Relaxed structures from a DFT study of Rh on Hf's site in HfZrO4 (Cmmm)

They can include metastable forms and reference structures, such as a clean host or a free molecule. Learned potentials proposed many of the starting structures, and made any amorphous part.

A periodic cell (Hf11O48RhZr12, charge +2, net moment 3 μB), relaxed in DD-RSH-CAM with forces of up to 0.14 eV/Å left:
72
Lattice="6.855 -6.8707 0 -6.855 -6.8707 0 0 0 -9.7154" pbc="T T T"
Rh 0.001 -0.056 -9.709
O 0 -12.497 -8.339
O 0 -1.274 -8.219
Zr 0.001 -10.119 -8.109
O -3.406 -8.987 -8.095
O 3.407 -8.987 -8.095
O 0.001 -8.14 -8.119
Zr -3.44 -6.884 -8.101
Zr 3.442 -6.884 -8.101
O 0.001 -5.516 -8.068
O -3.435 -4.773 -8.096
O 3.437 -4.773 -8.096
Zr 0.001 -3.436 -8.106
O -1.307 -10.353 -6.505
O 1.308 -10.354 -6.505
O -4.797 -6.858 -6.499
O -2.104 -6.874 -6.474
Hf 0.001 -6.87 -6.457
O 2.106 -6.874 -6.474
O 4.798 -6.858 -6.499
Hf -3.428 -3.443 -6.481
O -1.319 -3.393 -6.481
O 1.321 -3.394 -6.481
Hf 3.43 -3.443 -6.481
Hf 0.001 -0.1 -6.436
O 0.001 -12.484 -4.854
Zr 0.001 -10.359 -4.859
O -3.413 -8.978 -4.859
O 3.415 -8.978 -4.859
O 0.001 -8.217 -4.858
Zr -3.416 -6.872 -4.858
Zr 3.417 -6.872 -4.859
O 0.001 -5.551 -4.857
O -3.423 -4.769 -4.856
O 3.425 -4.769 -4.857
Zr 0.001 -3.495 -4.859
O 0.001 -1.347 -4.864
Hf 0.001 -6.872 -3.258
Hf 0.001 -0.11 -3.281
O -1.306 -10.348 -3.212
O 1.308 -10.347 -3.212
O -4.796 -6.863 -3.216
O -2.105 -6.875 -3.241
O 2.106 -6.875 -3.241
O 4.798 -6.863 -3.216
Hf -3.428 -3.44 -3.235
O -1.319 -3.388 -3.235
O 1.321 -3.387 -3.235
Hf 3.43 -3.441 -3.235
Zr 0.001 -10.12 -1.607
O -3.405 -8.987 -1.619
O 3.407 -8.987 -1.619
O 0.001 -8.139 -1.597
Zr -3.441 -6.884 -1.614
Zr 3.442 -6.884 -1.614
O 0.001 -5.514 -1.649
O -3.436 -4.772 -1.621
O 3.438 -4.772 -1.621
Zr 0.001 -3.435 -1.608
O 0.001 -1.27 -1.491
O 0.001 -12.49 -1.397
O -1.313 -10.296 0
O 1.315 -10.296 0
O -4.816 -6.909 0.001
O 4.818 -6.909 0
O -2.108 -6.846 0.001
O 2.109 -6.846 0
Hf 0.001 -6.738 -0.002
Hf -3.422 -3.451 0
O -1.325 -3.462 0
O 1.326 -3.462 0
Hf 3.424 -3.451 0.001

A periodic cell (Hf11O48RhZr12, charge +1, net moment 2 μB), relaxed in DD-RSH-CAM with forces of up to 0.23 eV/Å left:
72
Lattice="6.855 -6.8707 0 -6.855 -6.8707 0 0 0 -9.7154" pbc="T T T"
O 0.001 -12.473 -8.201
O 0.001 -1.272 -8.2
Zr 0.001 -10.307 -8.11
O -3.443 -8.974 -8.1
O 3.444 -8.974 -8.1
O 0.001 -8.201 -8.101
Zr -3.443 -6.872 -8.08
Zr 3.444 -6.872 -8.08
O 0.001 -5.543 -8.101
O -3.443 -4.77 -8.1
O 3.444 -4.77 -8.1
Zr 0.001 -3.436 -8.112
O -1.324 -10.334 -6.486
O 1.325 -10.334 -6.486
O -4.766 -6.872 -6.475
O -2.113 -6.872 -6.496
Hf 0 -6.872 -6.48
O 2.115 -6.872 -6.496
O 4.767 -6.872 -6.474
Hf -3.426 -3.437 -6.479
O -1.323 -3.41 -6.487
O 1.325 -3.41 -6.486
Hf 3.429 -3.437 -6.479
Hf 0 -0.001 -6.49
O 0.001 -12.429 -4.858
Zr 0.001 -10.318 -4.858
O -3.41 -8.979 -4.858
O 3.411 -8.979 -4.858
O 0.001 -8.197 -4.858
Zr -3.432 -6.872 -4.858
Zr 3.434 -6.872 -4.857
O 0.001 -5.547 -4.858
O -3.409 -4.766 -4.858
O 3.411 -4.766 -4.858
Zr 0.001 -3.427 -4.858
O 0.001 -1.316 -4.858
O -1.324 -10.334 -3.23
O 1.326 -10.334 -3.23
O -4.766 -6.872 -3.241
O -2.113 -6.872 -3.22
Hf 0.001 -6.872 -3.236
O 2.114 -6.872 -3.22
O 4.768 -6.872 -3.241
Hf -3.427 -3.437 -3.237
O -1.324 -3.41 -3.23
O 1.325 -3.41 -3.23
Hf 3.428 -3.437 -3.237
Hf 0.001 -0.001 -3.224
Zr 0.001 -10.307 -1.606
O -3.442 -8.974 -1.617
O 3.444 -8.974 -1.617
O 0.001 -8.201 -1.615
Zr -3.443 -6.872 -1.636
Zr 3.445 -6.872 -1.636
O 0.001 -5.543 -1.615
O -3.443 -4.77 -1.617
O 3.444 -4.771 -1.616
Zr 0 -3.436 -1.605
O 0.001 -12.472 -1.515
O 0.001 -1.272 -1.517
O -1.328 -10.285 -0.001
O 1.33 -10.285 0
O -4.939 -6.872 0
O -2.144 -6.872 0
Hf 0.001 -6.871 0
O 2.145 -6.872 -0.001
O 4.941 -6.872 -0.001
O -1.329 -3.459 0
O 1.331 -3.459 0
Hf -3.427 -3.437 -0.001
Hf 3.429 -3.437 -0.001
Rh 0.001 -0.001 -0.001

A periodic cell (Hf11O48RhZr12, net moment 1 μB), relaxed in DD-RSH-CAM with forces of up to 0.11 eV/Å left:
72
Lattice="6.855 -6.8707 0 -6.855 -6.8707 0 0 0 -9.7154" pbc="T T T"
O 0.001 -12.444 -8.158
O 0.001 -1.299 -8.16
Zr 0.001 -10.331 -8.11
O -3.44 -8.978 -8.098
O 3.441 -8.978 -8.098
O 0.001 -8.202 -8.101
Zr -3.468 -6.872 -8.094
Zr 3.469 -6.872 -8.094
O 0.001 -5.541 -8.101
O -3.44 -4.766 -8.098
O 3.441 -4.766 -8.098
Zr 0.001 -3.412 -8.11
O -1.326 -10.324 -6.483
O 1.328 -10.324 -6.483
O -4.764 -6.872 -6.47
O -2.11 -6.872 -6.493
Hf 0.001 -6.872 -6.484
O 2.111 -6.872 -6.493
O 4.765 -6.872 -6.47
Hf -3.427 -3.436 -6.479
O -1.326 -3.419 -6.484
O 1.328 -3.419 -6.484
Hf 3.428 -3.437 -6.478
Hf 0 -0.001 -6.507
O 0.001 -12.422 -4.859
Zr 0.001 -10.322 -4.858
O -3.414 -8.981 -4.858
O 3.416 -8.981 -4.858
O 0.001 -8.199 -4.858
Zr -3.421 -6.872 -4.859
Zr 3.423 -6.872 -4.858
O 0.001 -5.545 -4.858
O -3.414 -4.764 -4.858
O 3.416 -4.764 -4.858
Zr 0.001 -3.422 -4.859
O 0.001 -1.322 -4.858
O -1.326 -10.325 -3.232
O 1.328 -10.325 -3.232
O -4.763 -6.872 -3.246
O -2.11 -6.872 -3.223
Hf 0.001 -6.872 -3.232
O 2.112 -6.872 -3.223
O 4.765 -6.872 -3.246
Hf -3.426 -3.437 -3.238
O -1.326 -3.42 -3.233
O 1.328 -3.42 -3.233
Hf 3.428 -3.437 -3.238
Hf 0.001 -0.002 -3.208
O 0.001 -12.445 -1.556
Zr 0.001 -10.331 -1.606
O -3.44 -8.979 -1.618
O 3.441 -8.978 -1.618
O 0.001 -8.202 -1.615
Zr -3.468 -6.872 -1.621
Zr 3.47 -6.872 -1.621
O 0.001 -5.542 -1.615
O -3.44 -4.766 -1.618
O 3.441 -4.766 -1.618
Zr 0.001 -3.413 -1.606
O 0.001 -1.3 -1.558
O -1.331 -10.291 0
O 1.333 -10.291 0
O -4.871 -6.872 0
O -2.137 -6.872 0
Hf 0.001 -6.872 0
O 2.139 -6.872 0
O 4.872 -6.872 0
O -1.331 -3.453 -0.001
O 1.333 -3.453 0
Hf -3.427 -3.437 0
Hf 3.428 -3.437 0
Rh 0.001 -0.001 0

A periodic cell (Hf11O48RhZr12, charge -1), relaxed in DD-RSH-CAM with forces of up to 0.16 eV/Å left:
72
Lattice="6.855 -6.8707 0 -6.855 -6.8707 0 0 0 -9.7154" pbc="T T T"
O 0 -12.415 -8.116
Zr 0.001 -10.349 -8.11
O -3.433 -8.984 -8.095
O 3.435 -8.984 -8.095
O 0 -8.203 -8.099
Zr -3.479 -6.871 -8.114
Zr 3.48 -6.872 -8.114
O 0.001 -5.542 -8.099
O -3.433 -4.76 -8.095
O 3.435 -4.761 -8.095
Zr 0 -3.393 -8.109
O 0.001 -1.329 -8.117
O -1.329 -10.315 -6.478
O 1.331 -10.315 -6.479
Hf -6.854 -6.871 -6.526
O -4.756 -6.872 -6.47
O -2.103 -6.872 -6.484
Hf 0 -6.871 -6.488
O 2.106 -6.872 -6.485
O 4.758 -6.872 -6.471
Hf -3.427 -3.437 -6.48
O -1.329 -3.429 -6.478
O 1.331 -3.43 -6.478
Hf 3.428 -3.437 -6.48
O 0 -12.419 -4.859
Zr 0.001 -10.325 -4.857
O -3.422 -8.982 -4.858
O 3.423 -8.982 -4.858
O 0.001 -8.202 -4.858
Zr -3.409 -6.872 -4.857
Zr 3.41 -6.872 -4.857
O 0.001 -5.543 -4.858
O -3.422 -4.762 -4.858
O 3.423 -4.762 -4.858
Zr 0.001 -3.417 -4.857
O 0.001 -1.326 -4.858
O -1.33 -10.315 -3.238
O 1.331 -10.315 -3.238
O -4.757 -6.872 -3.246
O -2.103 -6.872 -3.231
Hf 0.001 -6.873 -3.228
O 2.105 -6.872 -3.232
O 4.757 -6.872 -3.246
Hf -3.426 -3.437 -3.235
O -1.33 -3.43 -3.238
O 1.332 -3.429 -3.238
Hf 3.429 -3.437 -3.235
Hf 0 -0.002 -3.186
O 0.001 -12.415 -1.6
Zr 0.001 -10.348 -1.607
O -3.433 -8.983 -1.621
O 3.434 -8.984 -1.621
O 0.001 -8.203 -1.618
Zr -3.478 -6.872 -1.603
Zr 3.481 -6.872 -1.6
O 0.001 -5.541 -1.618
O -3.433 -4.761 -1.621
O 3.434 -4.761 -1.621
Zr 0 -3.397 -1.608
O 0.001 -1.329 -1.6
O -1.335 -10.294 -0.001
O 1.337 -10.294 0
O -4.786 -6.872 0
O -2.118 -6.873 -0.001
Hf 0.001 -6.872 0
O 2.119 -6.872 0
O 4.788 -6.872 -0.001
Hf -3.427 -3.437 -0.001
O -1.335 -3.449 -0.001
O 1.337 -3.449 -0.001
Hf 3.428 -3.437 -0.001
Rh 0.001 -0.001 -0.001

A periodic cell (Hf11O48RhZr12, charge -2, net moment 1 μB), relaxed in DD-RSH-CAM with forces of up to 0.21 eV/Å left:
72
Lattice="6.855 -6.8707 0 -6.855 -6.8707 0 0 0 -9.7154" pbc="T T T"
O -1.336 -3.456 -9.709
O 1.337 -3.457 -9.709
O 0 -12.393 -8.06
Zr 0.001 -10.368 -8.11
O -3.441 -8.99 -8.089
O 3.443 -8.99 -8.089
O 0 -8.208 -8.098
Zr -3.48 -6.876 -8.12
Zr 3.483 -6.876 -8.12
O 0.001 -5.571 -8.092
O -3.438 -4.762 -8.1
O 3.44 -4.762 -8.1
Zr 0 -3.425 -8.084
O 0 -1.48 -7.858
O -1.334 -10.297 -6.479
O 1.335 -10.297 -6.479
O -4.743 -6.856 -6.469
O -2.102 -6.875 -6.481
Hf 0.001 -6.883 -6.483
O 2.103 -6.875 -6.481
O 4.745 -6.855 -6.468
Hf -3.425 -3.45 -6.476
Hf 3.426 -3.45 -6.476
Hf 0.001 -0.008 -6.523
O -1.348 -3.516 -6.448
O 1.35 -3.515 -6.448
O 0.001 -12.403 -4.86
Zr 0.001 -10.327 -4.857
O -3.446 -8.98 -4.87
O 3.447 -8.98 -4.87
O 0.001 -8.195 -4.862
Zr -3.408 -6.872 -4.857
Zr 3.41 -6.872 -4.858
O 0.001 -5.549 -4.854
Zr 0 -3.417 -4.858
O 0.001 -1.341 -4.856
O -3.446 -4.764 -4.846
O 3.447 -4.764 -4.846
O -1.348 -10.229 -3.268
O 1.35 -10.228 -3.268
Hf 0 -13.736 -3.193
Hf -3.424 -10.295 -3.24
Hf 3.426 -10.295 -3.24
O -4.744 -6.889 -3.248
O -2.101 -6.869 -3.235
Hf 0.001 -6.861 -3.232
O 2.103 -6.869 -3.235
O 4.745 -6.889 -3.247
O -1.334 -3.446 -3.236
O 1.336 -3.447 -3.237
O 0.001 -12.264 -1.858
O 0.001 -1.351 -1.656
Zr 0.001 -10.319 -1.632
O -3.439 -8.982 -1.616
O 3.44 -8.982 -1.616
O 0.001 -8.173 -1.623
Zr -3.481 -6.867 -1.597
Zr 3.482 -6.868 -1.596
O 0.001 -5.536 -1.617
O -3.441 -4.754 -1.627
O 3.442 -4.754 -1.627
Zr 0.001 -3.376 -1.607
O -1.336 -10.287 -0.007
O 1.338 -10.288 -0.007
O -4.738 -6.872 0
O -2.105 -6.872 -0.001
Hf 0.001 -6.872 0
O 2.106 -6.872 0
O 4.74 -6.872 -0.001
Hf -3.427 -3.437 -0.001
Hf 3.428 -3.437 -0.001
Rh 0.001 -0.001 0

A periodic cell (Hf11O48RhZr12, charge -3, net moment 2 μB), relaxed in DD-RSH-CAM with forces of up to 0.22 eV/Å left:
72
Lattice="6.855 -6.8707 0 -6.855 -6.8707 0 0 0 -9.7154" pbc="T T T"
O 1.341 -3.461 -9.714
Zr 0 -10.327 -8.094
O -3.435 -8.99 -8.093
O 3.438 -8.99 -8.093
O 0 -8.182 -8.088
Zr -3.446 -6.873 -8.119
Zr 3.451 -6.872 -8.118
O 0 -5.562 -8.089
O -3.437 -4.755 -8.093
O 3.439 -4.755 -8.093
Zr 0.001 -3.417 -8.089
O 0 -12.262 -7.852
O 0 -1.482 -7.852
O -1.348 -10.231 -6.453
O 1.349 -10.231 -6.454
O -4.736 -6.871 -6.476
O -2.089 -6.872 -6.455
Hf 0.001 -6.871 -6.476
O 2.091 -6.872 -6.456
O 4.738 -6.872 -6.476
O -1.351 -3.514 -6.454
O 1.352 -3.514 -6.455
Hf -3.427 -3.437 -6.474
Hf 3.428 -3.436 -6.474
Hf 0.002 -0.003 -6.519
O 0.001 -12.391 -4.859
Zr 0.001 -10.332 -4.856
O -3.465 -8.98 -4.858
O 3.467 -8.98 -4.858
O 0.001 -8.194 -4.859
Zr -3.419 -6.872 -4.859
Zr 3.421 -6.872 -4.859
O 0.001 -5.55 -4.857
O -3.466 -4.764 -4.858
O 3.468 -4.764 -4.858
Zr 0.001 -3.412 -4.861
O 0.001 -1.353 -4.857
O -1.35 -10.231 -3.261
O 1.352 -10.23 -3.262
O -2.09 -6.872 -3.26
O 2.091 -6.872 -3.261
O -1.347 -3.513 -3.263
O 1.349 -3.513 -3.263
O -4.735 -6.872 -3.24
Hf 0 -6.873 -3.24
O 4.737 -6.872 -3.24
Hf -3.426 -3.436 -3.243
Hf 3.428 -3.437 -3.243
Hf 0 0 -3.197
O 0.002 -12.262 -1.865
O 0.002 -1.483 -1.865
Zr 0.001 -10.327 -1.626
O -3.437 -8.99 -1.623
O 3.438 -8.99 -1.623
O 0.001 -8.182 -1.627
Zr -3.449 -6.872 -1.597
Zr 3.448 -6.872 -1.597
O 0.001 -5.562 -1.628
O -3.436 -4.754 -1.623
O 3.437 -4.754 -1.623
Zr 0.002 -3.417 -1.622
O -1.34 -10.283 -0.002
O 1.341 -10.283 -0.001
O -4.605 -6.872 0.001
O -2.064 -6.872 -0.001
Hf 0.001 -6.872 0
O 2.066 -6.872 0
O 4.606 -6.872 -0.001
O -1.339 -3.461 0.001
Hf -3.427 -3.437 0
Hf 3.428 -3.437 0
Rh 0.001 -0.002 0

A periodic cell (Hf11O48RhZr12, charge -5), relaxed in DD-RSH-CAM with forces of up to 0.14 eV/Å left:
72
Lattice="6.855 -6.8707 0 -6.855 -6.8707 0 0 0 -9.7154" pbc="T T T"
Hf -3.433 -10.26 -9.712
O 1.342 -10.258 -9.696
O -4.647 -6.916 -9.709
O 1.328 -3.452 -9.701
O -1.344 -3.447 -9.704
O -1.381 -10.131 -9.641
O 4.656 -6.904 -9.523
Zr -0.011 -10.358 -8.088
O -3.481 -8.988 -8.062
O 3.402 -9.003 -8.062
O 0.023 -8.192 -8.063
Zr -3.503 -6.873 -8.142
Zr 3.329 -6.883 -8.098
O -0.004 -5.578 -8.105
O -3.449 -4.756 -8.114
O 3.406 -4.751 -8.105
Zr 0.001 -3.406 -8.091
O 0.002 -12.281 -7.862
O 0.004 -1.51 -7.79
O -1.359 -10.253 -6.454
O -4.747 -6.856 -6.464
O -2.104 -6.871 -6.49
Hf -0.046 -6.852 -6.474
O 4.701 -6.855 -6.475
Hf 6.812 -6.879 -6.521
O -1.366 -3.561 -6.455
Hf -3.435 -3.477 -6.469
Hf 3.422 -3.465 -6.473
O 1.344 -10.258 -6.441
O 2.038 -6.868 -6.441
O 1.346 -3.553 -6.44
O -3.428 -8.999 -4.875
O 3.452 -8.996 -4.891
O -0.044 -8.21 -4.865
Zr -3.402 -6.879 -4.854
O 3.456 -4.769 -4.852
O -0.016 -1.373 -4.866
O 0.001 -12.395 -4.842
Zr 0.01 -10.348 -4.844
Zr 3.372 -6.874 -4.845
O -0.021 -5.573 -4.843
O -3.476 -4.769 -4.831
Zr -0.016 -3.397 -4.848
O 4.749 -6.964 -3.388
O 1.356 -10.144 -3.299
O -4.701 -7.015 -3.321
O 1.352 -3.583 -3.3
O -1.365 -3.538 -3.272
O -1.356 -10.343 -3.24
Hf 3.414 -10.254 -3.235
O -2.091 -6.87 -3.244
Hf 0.02 -6.917 -3.219
O 2.11 -6.871 -3.24
Hf 3.399 -3.418 -3.24
Hf 6.837 -6.862 -3.129
O 0.743 -12.253 -1.953
O 0.114 -1.604 -1.976
Zr -0.038 -10.468 -1.599
O -3.449 -8.977 -1.635
O 3.507 -8.954 -1.61
O -0.018 -8.232 -1.625
Zr -3.567 -6.822 -1.608
Zr 3.69 -6.779 -1.584
O 0 -5.605 -1.619
O -3.406 -4.722 -1.621
O 3.342 -4.718 -1.614
Zr -0.002 -3.457 -1.619
Rh -0.687 -12.917 -0.739
Hf 3.417 -10.267 -0.004
O -2.088 -6.878 -0.01
Hf -0.009 -6.943 -0.017
O 2.084 -6.887 -0.018

A periodic cell (Hf11O48RhZr12, charge +3, net moment 2 μB), relaxed in HSE06 with forces of up to 0.24 eV/Å left:
72
Lattice="6.855 -6.8707 0 -6.855 -6.8707 0 0 0 -9.7154" pbc="T T T"
O -1.336 -10.289 -9.703
O 1.331 -10.293 -9.703
Rh -6.823 -6.872 -9.712
O 4.953 -6.872 -9.711
O -1.335 -3.455 -9.703
O 1.33 -3.451 -9.703
O -0.006 -12.495 -8.239
O -0.006 -1.249 -8.239
Zr -0.004 -10.19 -8.108
O -3.453 -8.951 -8.115
O 3.449 -8.954 -8.113
O 0.002 -8.173 -8.093
O 0.002 -5.571 -8.094
O -3.453 -4.793 -8.115
O 3.449 -4.791 -8.113
Zr -0.004 -3.553 -8.107
Zr -3.303 -6.872 -8.029
Zr 3.311 -6.872 -8.025
O -1.329 -10.341 -6.498
O 1.323 -10.35 -6.502
O -4.791 -6.872 -6.531
O 4.787 -6.872 -6.522
Hf -3.429 -3.436 -6.479
O -1.329 -3.402 -6.498
O 1.323 -3.394 -6.502
Hf 3.425 -3.436 -6.479
O -2.094 -6.872 -6.45
Hf 0.001 -6.873 -6.437
O 2.096 -6.872 -6.45
Hf -0.003 -0.003 -6.346
Zr -0.001 -10.306 -4.85
O -3.427 -8.975 -4.865
O 3.42 -8.975 -4.866
O 0.005 -8.207 -4.861
Zr -3.508 -6.872 -4.865
Zr 3.504 -6.872 -4.86
O 0.005 -5.538 -4.861
O -3.427 -4.769 -4.866
O 3.421 -4.769 -4.867
Zr -0.001 -3.439 -4.851
O 0.001 -12.431 -4.827
O 0.001 -1.313 -4.826
O -2.093 -6.872 -3.288
Hf 0.004 -6.873 -3.252
O 2.101 -6.872 -3.274
O -1.331 -10.327 -3.229
O 1.329 -10.327 -3.227
O -4.761 -6.872 -3.219
O 4.766 -6.872 -3.22
Hf -3.429 -3.438 -3.244
O -1.331 -3.418 -3.23
O 1.328 -3.417 -3.228
Hf 3.425 -3.437 -3.244
Hf -6.851 -6.872 -3.14
Zr -3.312 -6.872 -1.71
Zr 3.332 -6.872 -1.704
Zr -0.003 -10.309 -1.603
O -3.453 -8.955 -1.608
O 3.456 -8.956 -1.606
O 0 -8.195 -1.627
O 0 -5.549 -1.626
O -3.454 -4.789 -1.607
O 3.457 -4.788 -1.605
Zr -0.003 -3.434 -1.603
O 0 -12.448 -1.512
O 0.001 -1.295 -1.513
O -4.922 -6.872 -0.024
O -2.115 -6.872 -0.006
Hf 0.006 -6.872 -0.036
O 2.126 -6.872 -0.006
Hf -3.429 -3.438 -0.003
Hf 3.424 -3.436 -0.004

A periodic cell (Hf11O48RhZr12, charge -4, net moment 1 μB), relaxed in HSE06 with forces of up to 0.14 eV/Å left:
72
Lattice="6.855 -6.8707 0 -6.855 -6.8707 0 0 0 -9.7154" pbc="T T T"
O -1.354 -10.295 -9.705
O 1.349 -10.252 -9.706
Hf 3.431 -10.283 -9.71
O -1.344 -3.45 -9.7
Hf 3.411 -3.424 -9.713
O 4.654 -7.098 -9.491
Zr 0.011 -10.35 -8.086
O -3.452 -9.003 -8.081
O 0.006 -8.191 -8.09
Zr -3.541 -6.884 -8.147
Zr 3.316 -6.907 -8.077
O 0.01 -5.564 -8.095
O -3.445 -4.773 -8.112
O 3.423 -4.778 -8.107
Zr 0.008 -3.394 -8.091
O 3.362 -9.027 -8.044
O 0.004 -12.287 -7.907
O 0.026 -1.488 -7.842
Hf 6.804 -6.871 -6.559
O -1.352 -10.24 -6.462
O -4.763 -6.868 -6.46
O -2.114 -6.872 -6.494
Hf -0.062 -6.869 -6.476
O 4.7 -6.863 -6.47
Hf -3.431 -3.489 -6.464
O -1.357 -3.545 -6.455
Hf 3.433 -3.472 -6.475
O 1.345 -10.258 -6.441
O 2.025 -6.896 -6.423
O 1.359 -3.539 -6.445
O -0.001 -12.384 -4.876
O -3.428 -9.01 -4.869
O 3.471 -9.002 -4.886
O -0.055 -8.196 -4.858
Zr -3.408 -6.896 -4.856
Zr -0.003 -3.401 -4.86
O 0.009 -1.358 -4.866
Zr 0.005 -10.331 -4.849
Zr 3.374 -6.891 -4.833
O -0.005 -5.55 -4.846
O -3.484 -4.785 -4.822
O 3.452 -4.777 -4.848
O 4.765 -6.932 -3.366
O 1.364 -10.091 -3.301
O -4.716 -7.013 -3.298
O -1.352 -3.49 -3.264
O 1.346 -3.505 -3.255
Hf 0.002 -13.728 -3.214
O -1.351 -10.323 -3.227
Hf 3.419 -10.279 -3.236
O -2.078 -6.872 -3.246
Hf 0.027 -6.872 -3.225
O 2.115 -6.872 -3.208
Hf 3.417 -3.439 -3.235
O 0.593 -12.191 -2.023
O 0.015 -1.439 -1.811
Zr 0.015 -10.349 -1.618
O -3.423 -8.994 -1.622
O 3.489 -8.975 -1.616
O -0.003 -8.208 -1.62
Zr -3.513 -6.855 -1.601
Zr 3.673 -6.845 -1.557
O -0.021 -5.55 -1.622
O 3.403 -4.756 -1.61
O -3.422 -4.741 -1.622
Zr -0.015 -3.376 -1.619
Rh 6.159 -6.186 -0.7
O -4.678 -6.899 -0.019
O -2.088 -6.885 -0.005
Hf -0.002 -6.871 -0.009
O 2.081 -6.859 -0.032
O 1.336 -3.456 -0.004

A periodic cell (Hf11O48RhZr12, charge +3, net moment 4 μB), relaxed in DD-RSH-CAM with forces of up to 0.13 eV/Å left:
72
Lattice="6.855 -6.8707 0 -6.855 -6.8707 0 0 0 -9.7154" pbc="T T T"
O -4.812 -6.912 -9.713
O 0.036 -12.483 -8.309
O 0.043 -1.267 -8.23
Zr 0.014 -10.123 -8.111
O -3.4 -8.99 -8.095
O 3.437 -8.955 -8.118
O 0.002 -8.135 -8.117
Zr -3.443 -6.884 -8.091
O 0 -5.525 -8.065
O -3.434 -4.768 -8.091
O 3.466 -4.801 -8.113
Zr 0.017 -3.454 -8.105
Zr 3.277 -6.879 -8.015
O -1.294 -10.353 -6.508
Hf -3.407 -10.311 -6.478
O 1.324 -10.334 -6.504
O -4.813 -6.86 -6.501
O -2.133 -6.876 -6.469
O 4.766 -6.871 -6.52
Hf -3.41 -3.434 -6.479
O -1.306 -3.379 -6.486
O 1.337 -3.406 -6.481
Hf -0.063 -6.879 -6.448
O 2.072 -6.874 -6.439
Hf -0.017 -0.1 -6.432
O -0.02 -12.491 -4.865
Zr 0.014 -10.351 -4.857
O -3.411 -8.982 -4.857
O 3.429 -8.969 -4.857
O -0.03 -8.217 -4.855
Zr -3.466 -6.868 -4.858
Zr 3.477 -6.871 -4.859
O -0.033 -5.552 -4.863
O -3.415 -4.76 -4.86
O 3.442 -4.775 -4.86
Zr 0.017 -3.497 -4.859
O -0.013 -1.344 -4.852
Hf -0.062 -6.865 -3.27
O 2.073 -6.871 -3.277
Hf -0.018 -0.101 -3.276
O -1.294 -10.355 -3.209
Hf -3.406 -10.313 -3.239
O 1.325 -10.335 -3.213
O -4.815 -6.85 -3.216
O -2.133 -6.874 -3.247
O 4.769 -6.862 -3.199
Hf -3.412 -3.437 -3.237
O -1.306 -3.385 -3.23
O 1.337 -3.41 -3.236
Zr 3.281 -6.878 -1.701
Zr 0.015 -10.118 -1.608
O -3.404 -8.989 -1.624
O 3.44 -8.954 -1.6
O 0.002 -8.133 -1.603
Zr -3.447 -6.883 -1.625
O 0.002 -5.524 -1.649
O -3.43 -4.769 -1.624
O 3.464 -4.801 -1.602
Zr 0.017 -3.448 -1.608
O 0.039 -1.274 -1.487
O 0.042 -12.488 -1.389
Hf -3.419 -10.311 -0.001
O -1.301 -10.31 -0.002
O 1.331 -10.285 -0.002
O 4.928 -6.925 -0.001
O -2.123 -6.846 -0.003
O 2.1 -6.847 -0.002
Hf -0.04 -6.748 0
Hf -3.413 -3.46 -0.001
O -1.312 -3.452 0.001
O 1.342 -3.472 0.001
Rh 0.072 -0.072 -0.002

A periodic cell (Hf11O48RhZr12, charge -4, net moment 1 μB), relaxed in DD-RSH-CAM with forces of up to 0.11 eV/Å left:
72
Lattice="6.855 -6.8707 0 -6.855 -6.8707 0 0 0 -9.7154" pbc="T T T"
O -1.346 -10.312 -9.714
O 1.348 -10.259 -9.706
Hf 3.432 -10.287 -9.71
O -1.34 -3.448 -9.704
Hf 3.415 -3.422 -9.714
O 4.602 -7.077 -9.51
Zr 0.008 -10.346 -8.087
O -3.441 -9.003 -8.085
O 3.365 -9.027 -8.05
O 0 -8.187 -8.087
Zr -3.512 -6.882 -8.146
Zr 3.305 -6.903 -8.077
O 0.007 -5.569 -8.09
O -3.438 -4.769 -8.11
O 3.412 -4.769 -8.104
Zr 0.007 -3.401 -8.092
O 0 -12.269 -7.869
O 0.014 -1.507 -7.808
Hf 6.806 -6.871 -6.552
O -1.35 -10.24 -6.461
O -4.75 -6.871 -6.471
O -2.111 -6.872 -6.483
Hf -0.057 -6.868 -6.474
O 4.694 -6.865 -6.474
Hf -3.43 -3.482 -6.466
O -1.354 -3.544 -6.45
Hf 3.432 -3.467 -6.473
O 1.342 -10.256 -6.441
O 2.027 -6.894 -6.418
O 1.356 -3.534 -6.443
O -0.003 -12.387 -4.87
Zr 0.005 -10.329 -4.854
O -3.425 -9.008 -4.864
O 3.466 -9.003 -4.883
O -0.051 -8.197 -4.855
Zr -3.415 -6.893 -4.856
Zr -0.001 -3.402 -4.86
O 0.009 -1.354 -4.858
Zr 3.382 -6.886 -4.836
O -0.005 -5.551 -4.847
O -3.475 -4.78 -4.827
O 3.449 -4.771 -4.849
O 4.755 -6.929 -3.365
O 1.364 -10.108 -3.305
O -4.709 -6.993 -3.289
O -2.082 -6.871 -3.253
O -1.347 -3.496 -3.265
O 1.349 -3.507 -3.258
Hf -0.006 -13.729 -3.213
O -1.341 -10.324 -3.224
Hf 3.425 -10.279 -3.238
Hf 0.024 -6.873 -3.224
O 2.113 -6.872 -3.223
Hf 3.418 -3.437 -3.234
O 0.566 -12.188 -2.02
O 0.016 -1.463 -1.848
Zr 0.029 -10.344 -1.625
O -3.424 -8.997 -1.623
O 3.488 -8.981 -1.616
O 0.004 -8.204 -1.624
Zr -3.505 -6.852 -1.598
Zr 3.649 -6.846 -1.566
O -0.014 -5.558 -1.625
O 3.407 -4.755 -1.609
O -3.427 -4.742 -1.624
Zr -0.008 -3.381 -1.622
Rh 6.134 -6.207 -0.706
O -4.64 -6.896 -0.014
O -2.075 -6.881 -0.007
Hf -0.003 -6.875 -0.012
O 2.069 -6.863 -0.022
O 1.336 -3.448 -0.002
